Calculated properties

crystal & symmetry & system & experiment & theory & remark & result \\
\hline
(11-20) wurtzite CdTe surface & P63mc, No. 186 & slab thickness = 7.0 Å & CdTe (P63mc): band gap 1.47 eV (film, UV-Vis absorption) & PBE+D3(BJ) & - & computed energy band gap 1.75 eV \\
zinc blende Si0.5Ge0.5 & - & - & - & DFT (PBE) & doubtful: it includes the strain energy of another functional's geometry & formation energy 0.03 eV per atom \\
Al2Ga4Se5S & - & ultrathin sheet & - & SCAN & - & computed energy band gap 2.62 eV \\
millerite-type NiSe & - & - & a = 10.01 Å (mäkinenite (γ)) & DFT (PBEsol) & - & cell parameter a 9.836 angstrom; lattice parameter c 3.292 angstrom \\
Ga2NP & P3m1 & (11-20) surface, 5.3 Å film & - & PBEsol+D3(BJ) & doubtful: it includes the strain energy of another functional's geometry & surface energy σ 1.12 J m⁻² \\
monoclinic YNbO4 & - & - & volume 12.22 Å³/atom (diffraction) & MACE-MPA-0+D3(BJ) (machine-learned potential) & - & volume 12.6 A^3/atom \\
beta-Cu2HgI4 & I-42m & (101) surface, 11.1 Å film & - & DFT (PBE) & - & electron affinity 4.30 eV \\
NbMoAs4 (niobium molybdenum arsenide) & C2/m, No. 12 & (100) surface plane, slab thickness = 4.2 Å & - & r2SCAN+rVV10 & - & work function φ 4.36 eV \\
intermetallic CuZn & R-3m, No. 166 & Mg_{Zn} center, 1 out of 16 & - & DFT (PBEsol) & - & energy of substitution 0.21 eV \\
BaSrTi2O6 (barium strontium titanium oxide) & P4mm, No. 99 & - & BaSrTi2O6 (alloy, Pm-3m): band gap 3.46 eV (film, optical absorption edge) & DFT (PBE) & - & computed energy band gap 1.86 eV \\
ordered WS1.5Se0.5 & P2/m, No. 10 & ultrathin sheet, 2 layers thick & - & PET-MAD-S 1.6+D3(BJ) (machine-learned potential) & - & cleavage energy Ecl 0.50 J m⁻² \\
(110) intermetallic CoAg2Cu surface & P4mm, No. 99 & slab thickness = 7.7 Å & - & EAM (force field) & - & surface energy σ 1.23 J m⁻² \\
PbCdSe2 (lead cadmium selenide) & R-3m, No. 166 & (11-20) surface plane, slab thickness = 8.3 Å & - & DFT (PBEsol) & - & electron affinity 3.88 eV \\
Se & Pm-3m, No. 221 & - & Se (amorphous): shear modulus 3.7 GPa, Young's modulus 10.3 GPa (293 K) & SevenNet-l3i5 (machine-learned potential) & - & Voigt–Reuss–Hill shear modulus 10.00 GPa; VRH-averaged elastic modulus E 28.74 GPa; elastic stiffness coefficient c11 99.01 GPa; elastic stiffness coefficient c12 66.04 GPa; elastic stiffness coefficient c44 7.07 GPa \\
HfZr2Ni3Al3 & Amm2 & - & - & PET-OMat-S (machine-learned potential) & - & volume 15.9 A^3/atom \\
Ti2CN & R-3m, No. 166 & B_{C} center, 1 out of 7 & - & DFT (PBEsol) & - & electronic DOS in a window of about ±0.4 eV centered on the Fermi energy 0.302 states/eV per atom \\